With GGA-PBEsol, we obtain for half-Heusler NbIrGe (F-43m) a volume of 18 Å³/atom. Experiment gives NbIrGe (Pnma) a volume of 15.52 Å³/atom (diffraction). With r2SCAN+D3(BJ), we obtain for Ta2CSe2 (R-3m) a volume of 17 Å³/atom. Calculations on ordered In₀.₇₅Al₀.₂₅P (I-42m) with HSE yield a computed band gap of 2.0 eV. When In0.75Al0.25P (alloy, P63mc) is measured, the band gap is 2.05 eV (nanostructure, 300 K, cathodoluminescence). With PET-OMat-S (machine-learned potential), we obtain for CoNiZn₂ (P4/mmm) a bulk modulus of 152 GPa. With r2SCAN+D3(BJ), we obtain for TiSnSe₄ (P-3m1) a lattice constant a of 3.698 Å, a lattice constant c of 12.27 Å, a density of 5.516 g/cm³ and a mean distance to the nearest neighbour of 2.630 Å. With CHGNet 0.3.0+D3(BJ) (machine-learned potential), we obtain for SC16 GaAs (Pa-3) (+0.75% biaxial strain in the (111) plane) a lowest optical phonon at the zone centre (negative if imaginary) of 46.96 cm⁻¹. Calculations on Sc₂AuIn (P4/mmm) (external pressure of 1 GPa) with r²SCAN yield a change in volume of -1.108 %. Calculations on MgGaAlSeS2Te (P1) (-1.6% biaxial strain in the (001) plane) with r²SCAN yield a longest distance from S to its first shell of neighbours of 2.471 Å and a strain normal to the (001) plane of 1.987 %. With GGA-PBEsol, we obtain for Ti2NbGe3 (P-6m2) a resistivity times mean free path, ρλ (along c) of 27.78 10⁻¹⁶ Ω m². Calculations on AuSnSb (P3m1) with GGA-PBEsol yield a volume of 24 Å³/atom. With PET-OMat-S (machine-learned potential), we obtain for Hg₂Cd₃S₄Se (R3m) (+2% equibiaxial strain in (0001)) (remark: without LO-TO splitting) a highest zone-center phonon of 267 cm-1. With Stillinger-Weber (force field), we obtain for ordered ZnS₀.₄Te₀.₆ (Imm2) a volume of 25 Å³/atom. With GGA-PBEsol, we obtain for rhenium diboride (R-3m) a lowest optical phonon at the zone centre (negative if imaginary) of 92.69 cm⁻¹. Calculations on SrScAgSe₃ (Cmcm) with r2SCAN+D3(BJ)-ATM yield a volume of 24 Å³/atom. With GGA-PBEsol, we obtain for SnPb₃S₃Se (Cm) an elastic Debye temperature of 231.3 K. With SCAN, we obtain for InScO₂ (R-3m) (remark: doubtful: it includes the strain energy of another functional's geometry) a formation energy of -1.9 eV/atom. Calculations on Li₂ZnSiS₄ (I-42m) with r2SCAN+SOC yield a hole mass (harmonic mean over directions) of 1.203 m_e. With r²SCAN, we obtain for TiVC₂ (P6₃/mmc) a density of states within about 0.2 eV of the Fermi level of 0.647 states/eV per atom. Calculations on ZnCrF6 (R-3) (-1.2% uniaxial strain along [0001]) with MACE-MPA-0 (machine-learned potential) yield an energy relative to the unstrained cell of 0.360 meV/atom and a uniaxial stress, positive in tension of -0.711 GPa. With r²SCAN, we obtain for CoRh₂Zn (P4/mmm) a formation energy of -0.2 eV/atom. Calculations on NaLuTe₂ (R-3m) with GGA-PBEsol (remark: without LO-TO splitting) yield a highest zone-center phonon of 159 cm-1. Calculations on Ba₄MgAl (P4/mmm) (at the lattice parameters of Ba₄MgIn) with r²SCAN yield a density of states within about 0.2 eV of the Fermi level of 0.807 states/eV per atom. Calculations on InCu2Bi (Pm) (at 8 GPa) with PET-OMat-S (machine-learned potential) yield a lowest optical phonon at the zone centre (negative if imaginary) of 80.04 cm⁻¹. With rVV10, we obtain for vanadium disulfide (R3m) a magnetic moment of 0.3 μB/atom. Calculations on Pb6CdTe7 (I4/mmm) with GGA-PBEsol yield a hole mass (harmonic mean over directions) of 0.185 m_e. Calculations on TiSiC₂ (P-4m2) (external pressure of 3 GPa) with PBEsol on HSE06 bands + SOC (remark: doubtful: the differences between the cells may be largely numerical noise or rounding) yield an electron mobility at 300 K (mean over directions) of 983.8 cm²/(V s), an electron mobility at 300 K (in the basal plane) of 640.7 cm²/(V s) and an electron mobility at 300 K (along c) of 1670 cm²/(V s). Calculations on layered LiRhO₂ (R-3m) with GGA-PBEsol yield a lowest optical phonon at the zone centre (negative if imaginary) of 149.0 cm⁻¹. Calculations on La₂Mn₂O₃Se₂ (I4/mmm) with PET-OMat-S (machine-learned potential) yield a lowest optical phonon at the zone centre (negative if imaginary) of 20.07 cm⁻¹. Calculations on SrMgIn₄Pd₂ (Immm) with PET-OMat-S (machine-learned potential) yield a volume of 24 Å³/atom. Calculations on Cu7Te (Fm-3m) with vdW-DF3-opt1 yield a Poisson's ratio (Hill average) of 0.403, a longitudinal speed of sound in a polycrystal of 4.341 km/s, a transverse speed of sound in a polycrystal of 1.750 km/s and an elastic Debye temperature of 250.6 K. Calculations on Li₂TaNbO₆ (Imm2) with MACE-MPA-0 (machine-learned potential) (remark: without LO-TO splitting) yield a highest zone-center phonon of 910 cm-1. With LDA, we obtain for Zn₂Sn₂AsBiSb₂ (C2) a formation energy of 0.0 eV/atom.